DFT results

Ge2SbBiSe5, 2D slab, 180°-twisted bilayer, Se-on-Sb stacking / r²SCAN+rVV10 (remark: doubtful) / electron affinity: 4.6 eV
VTe2, 2D slab, bilayer, parallel stacking, Te above a hollow site / LDA / largest spin moment on one atom: 0.599 μB / binding energy of the two layers: 0.315 J/m²
rock-salt MgTe / PBE / volume: 27 Å³/atom; vs experiment: MgTe (P63mc): volume = 32.42 Å³/atom (diffraction)
WS2, 2D slab, 180°-twisted bilayer, S-on-W stacking / HSE06 / computed band gap: 1.9 eV
MnBi2Te4, 2D slab, 180°-twisted bilayer, Te-on-Bi stacking / rSCAN (remark: doubtful) / electron affinity: 4.1 eV
Y2Te2Se, 2D slab, parallel-stacked bilayer, Te on top of Y / HSE06 / electron affinity: 5.0 eV
tetragonal LiBiTe2 (I4_1/amd) / PBEsol / energy of formation: -0.5 eV/atom
Al2B2N2AsP (P-6m2), 3 + 3 superlattice / LDA / computed band gap: 0.0 eV